{"compound": "orthorhombic KY(TeO3)2", "space_group": "Pnma", "method": "LAK", "computed least direct gap [eV]": 3.59}
{"compound": "scheelite-type SrMoO4", "space_group": "I41/a", "system": "on the r2SCAN structure", "method": "evGW0", "computed band gap [eV]": 6.58}
{"compound": "pretulite (scandium(III) phosphate)", "method": "PBE+D3", "highest phonon at Γ with LO-TO splitting [cm⁻¹]": 1168}
{"compound": "3R-zirconium(II) chloride", "expt.": "volume 21.33 Å³/atom (diffraction)", "method": "optB86b-vdW", "volume [Å³/atom]": 21.3}
{"compound": "rhombohedral B4C", "space_group": "R-3m", "system": "on the r2SCAN structure", "expt.": "bulk modulus 254 GPa (rhombohedral, 298 K)", "method": "AFQMC, under hydrostatic pressure", "remark": "in a supercell of 15 atoms, carried to the infinite crystal by the RPA", "bulk modulus [GPa]": 232}
{"compound": "alpha-iron tetraphosphide", "expt.": "band gap 0.32 eV (monoclinic, 300 K, thermal gap, twice the resistivity activation energy, resistivity vs temperature)", "method": "r2SCANh", "computed least direct gap [eV]": 2.00}
{"compound": "orthorhombic zinc monoantimonide", "expt.": "formation enthalpy -4.552 kcal/mol (298 K)", "method": "OFR2", "formation energy [eV/atom]": -0.05}
{"compound": "Heusler Rh2MnGe", "space_group": "Fm-3m", "method": "MS2", "spin moment of Rh [μB]": 0.57, "spin moment of Mn [μB]": 3.72}
{"compound": "hexagonal Hf5Sn3", "space_group": "P6_3/mcm", "expt.": "volume 22.19 Å³/atom (diffraction)", "method": "optB88-vdW", "volume [Å³/atom]": 21.9}
{"compound": "rutile FeF2", "space_group": "P42/mnm", "method": "revTPSS", "computed band gap [eV]": 1.00}
{"compound": "monoclinic AuTeI", "space_group": "P2_1/c", "expt.": "a = 7.313, b = 7.624, c = 7.255 Å (crystal structure determination, on the paper's own axes)", "method": "PBE", "lattice constant a [Å]": 8.021, "lattice constant b [Å]": 7.899, "lattice constant c [Å]": 7.412, "cell angle β [degrees]": 105.60}
{"compound": "rocksalt strontium monotelluride", "space_group": "Fm-3m", "expt.": "smallest direct gap 3.6 eV (optical spectroscopy)", "method": "HSEsol", "computed band gap [eV]": 2.32}